First-principles data

formula, symmetry, case, theory, remark, highest zone-center phonon [cm⁻¹], observed
ordered Cd0.25Zn0.75S0.5Se0.5, "R3m, no. 160", -, Stillinger-Weber (force field), without LO-TO splitting, 448, -
2H-CuGaO2, -, -, PET-OMAD-S+D3(BJ) (machine-learned potential), without LO-TO splitting, 764, "CuGaO2 (rhombohedral delafossite, R-3m): highest zone-centre phonon = 729 cm⁻¹ (Raman spectroscopy)"
C7PbSi4, "P-6, no. 174", -, GFN1-xTB (tight binding), without LO-TO splitting, 1089, -
Ge3P4, "P31c, no. 159", -, MACE-MPA-0 (machine-learned potential), without LO-TO splitting, 359, -
CdCu5O6, Cm, -, MACE-MPA-0 (machine-learned potential), without LO-TO splitting, 440, -
Si11Sn, "P-4m2, no. 115", "+3% equibiaxial strain in (001), other strain components zero", PET-OMat-S (machine-learned potential), without LO-TO splitting, 465, -
NbPS4, "I-4, no. 82", (001) in-plane biaxial strain of +1%, DFT-PBE, without LO-TO splitting, 414, -
Ca2TiSnO6, I4/m, -, DFT-PBEsol, without LO-TO splitting, 797, -
Ge6Nb2W, "C222, no. 21", -, PET-MAD-S 1.6 (machine-learned potential), without LO-TO splitting, 263, -
elpasolite Cs2LiLaCl6, Fm-3m, -, SevenNet-0 (machine-learned potential), without LO-TO splitting, 253, -
hcp Hf, "P6_3/mmc, no. 194", "+1.5% equibiaxial strain in (10-10), other strain components zero", DFT-r2SCAN, without LO-TO splitting, 88, -
ordered Si1.5Ge0.5C, "P3m1, no. 156", -, MACE-MPA-0 (machine-learned potential), without LO-TO splitting, 832, -
MnTe, "Fm-3m, no. 225", -, CHGNet 0.3.0 (machine-learned potential), not the ground state; without LO-TO splitting, 66, "MnTe (F-43m): highest zone-centre phonon = 190 cm⁻¹ (film, 17 K, Raman scattering)"
STi, "P-6m2, no. 187", "ε_[0001] = +2%, uniaxial", DFT-r2SCAN, without LO-TO splitting, 367, -
C2InTa, "P6_3mc, no. 186", -, DFT-PBEsol, without LO-TO splitting, 827, -
ordered Hf0.5Zr0.5GeO4, "C222, no. 21", -, SevenNet-l3i5 (machine-learned potential), without LO-TO splitting, 826, -
CaP2Pd2, "I4/mmm, no. 139", -, DFT-PBEsol, without LO-TO splitting, 450, -
Mo3Nb, "Pm-3m, no. 221", -, DFT-PBEsol, without LO-TO splitting, 250, -
Al3PAs2, P3m1, +1.2% biaxial strain in the (0001) plane, DFT-PBEsol, without LO-TO splitting, 422, -
CuO, P42/mmc, -0.75% biaxial strain in the (001) plane, DFT-PBE, without LO-TO splitting, 518, "unstrained CuO (monoclinic (tenorite), C2/c): highest zone-centre phonon = 625 cm⁻¹ (powder, 300 K, Raman spectroscopy)"
Na2MoO4, Fd-3m, +1% uniaxial strain along [001], DFT-r2SCAN, without LO-TO splitting, 908, "unstrained Na2MoO4 (cubic spinel, Fd-3m): highest zone-centre phonon = 888 cm⁻¹ (powder, 300 K, Raman spectroscopy)"
SiSe2, I-42d, -, r2SCAN+D3(BJ), without LO-TO splitting, 452, "SiSe2 (bulk chain structure of edge-sharing tetrahedra, Ibam): highest zone-centre phonon = 515 cm⁻¹ (Raman)"
δ-NW, "P-6m2, no. 187", (0001) in-plane biaxial strain of -1%, DFT (LDA), without LO-TO splitting, 509, -
MgZn, Pm-3m, -, DFT-PBEsol, without LO-TO splitting, 215, -